Compound & Space group & lab value & Functional & Average volume per atom [Å^3/atom] \\
\hline
Sc & Fm-3m & volume = 23.41 Å³/atom (diffraction) & r2SCAN+rVV10 & 25.3 \\